rubidium iron selenide RbFeSe2 (I-42d, tetragonal) by r2SCAN+rVV10 => cell volume per atom 29.4 Å³/atom
KNaZn2P2 (Pmma) by r2SCAN+rVV10 => enthalpy of formation -0.54 eV atom⁻¹
Li4NH (I41/a) by hybrid DFT (HSE06) => calculated bandgap energy 2.99 eV
K6(B3O6)(N3)3 (R32, rhombohedral) by DFT (r2SCAN) => total magnetic moment per atom 0.00 μB per atom
RbSbTe2 (R-3m) by r2SCAN+rVV10 => static εr 46.7
Cs4MgBr6 (R-3c), temperature: 300 by DFT (r2SCAN) => max. principal κL (300 K, BTE, r2SCAN) 0.34 W m⁻¹ K⁻¹, κL (avg., isotopically pure, 300 K, r2SCAN-BTE) 0.28 W m⁻¹ K⁻¹, four-phonon scattering fraction for heat-carrying modes at 300 K from the Boltzmann transport equation with r2SCAN 14 %, κ-weighted median phonon MFP (r2SCAN, BTE, 300 K) 7.2 nm
Y2Bi4O9 (C222) by hybrid DFT (HSE06) => calculated smallest direct gap 1.91 eV, calculated fundamental gap including spin–orbit effects 1.35 eV, crystal density 7.82 g/cm^3, formation energy ΔEcp relative to the most competing phases 63 meV per atom
copper(I) chloride (I4/m, tetragonal) by r2SCAN+rVV10 => cell volume per atom 22.0 Å³/atom [experimental value: CuCl (P63mc): volume 21.25 Å³/atom (diffraction)]
intermetallic ScPtSn (Pnma, orthorhombic) by r2SCAN, from the optical spectrum => free-carrier plasma energy 3.89 eV
intermetallic SrPtAl (P4/nmm, tetragonal) by DFT (r2SCAN) => cell volume per atom 23.5 Å³/atom
RbTlI3Br (I4mm, tetragonal) by DFT (r2SCAN) => enthalpy of formation -0.92 eV atom⁻¹
SmThN2Br (P3m1, trigonal) by DFT (r2SCAN) => crystal density 7.73 g/cm^3, formation energy ΔEcp relative to the most competing phases 9 meV per atom
Sn3Se2Br2 (P21/m, monoclinic) by DFT (r2SCAN) => enthalpy of formation -0.59 eV atom⁻¹
lithium cerium boride LiCeB (P-62m, hexagonal) by DFT (r2SCAN) => cell volume per atom 16.2 Å³/atom
lanthanum technetium silicide LaTc2Si2 (I4/mmm, tetragonal) by DFT (r2SCAN) => crystal density 7.04 g/cm^3, cohesive energy 5.79 eV atom⁻¹, total density of states (TDOS) at EF 0.655 per eV per atom
ScAlCO (R-3m, rhombohedral) by r2SCAN+rVV10 => cell volume per atom 11.6 Å³/atom [experimental value: volume 11.55 Å³/atom (293 K, diffraction)]
magnesium antimonide Mg3Sb (I4/mmm, tetragonal) by DFT (r2SCAN) => enthalpy of formation -0.16 eV atom⁻¹
KNO2 (Imm2) by DFT (r2SCAN) => calculated bandgap energy 2.93 eV
intermetallic MgPdAl (Cmcm, orthorhombic) by DFT (r2SCAN) => cell volume per atom 17.1 Å³/atom
yttrium technetium silicide Y2TcSi2 (C2/m, monoclinic) by DFT (r2SCAN) => enthalpy of formation -0.80 eV atom⁻¹
antimony telluroiodide (R3m, rhombohedral) by HSE06+D3 => enthalpy of formation -0.22 eV atom⁻¹ [experimental value: SbTeI (C2/m): formation enthalpy -55.9 kJ/mol (at 298 K, by electromotive force measurements)]
lead thorium oxide Pb2ThO4 (I4/mmm, tetragonal) by a calculation of effective masses (r2SCAN on HSE06's structure, without spin-orbit coupling) => averaged hole mass from the r2SCAN meta-GGA 1.09 m0, electron effective mass for density of states calculations 0.33 m0, lightest principal electron mass 0.31 m0, heaviest principal electron mass 0.38 m0, energy separation to the next conduction band at the CBM 3.48 eV, m*_DOS,h 3.18 m0
intermetallic Zr3Nb2NiBi3 (P63/mcm, hexagonal) by a learned potential, at 300 K with vibrations, on a structure that the potential relaxed and DFT didn't => vibrationally corrected equilibrium volume at 300 K (machine learning interatomic potential) 20.36 Å³/atom
silver oxalate (C2/m, monoclinic) by DFT (r2SCAN) => clamped-ion dielectric permittivity ε(∞) 4.16